Compound & Space group & System & Theory & Remark & Result & experimental value \\
\hline
(001) MnP-type palladium monogermanide surface & - & 6.3 Å film & LDA & doubtful: it includes the strain energy of another functional's geometry & surface formation energy 1.47 J m⁻² & - \\
(001) CoNi surface & Pmmn & 8.5 Å film & PBEsol & - & mean nearest-neighbor separation 2.364 Å; vertical distance between the film's topmost and bottommost nuclei 7.597 Å; minimum atomic pair distance r_min 2.333 Å & - \\
AsI3 (arsenous iodide) & R-3 & - & PBE+D3(BJ) & - & calculated density 5.231 g/cm³; mean nearest-neighbor separation 2.828 Å; unit cell dimension a 7.079 Å; unit-cell parameter c 20.00 Å; average bond length from As to its 6 closest atoms 2.869 Å & density = 4.73 g/cm³ (hexagonal, 298 K), a = 7.209, c = 21.436 Å (diffraction) \\
(11-20) Al2AsSb surface & P3m1 & 6.3 Å film & PBE+D3 & - & IP 5.12 eV & - \\
SbGaSe2Te & - & atomically thin sheet & GLLB-SC & doubtful: the gap is so narrow that the bands may be inverted & reciprocal of the direction-averaged inverse hole effective mass 0.329 mₑ & - \\
(101) Ca4SiGe surface & P4/mmm & 16.4 Å film & PBEsol & - & electron affinity (EA) 2.29 eV & - \\
SrTiGeO5 & P21/c & vanadium atom occupying a Ge lattice site, 1 in 4 & r2SCAN & doubtful: it includes the strain energy of another functional's geometry & substitution energy E_sub -1.92 eV & - \\
NaLiNb2O6 & R3 & neutral Li antisite on the Na site (Li(Na)), 40-atom cell, from the pure elements & PBE & - & formation energy E_f -0.27 eV & - \\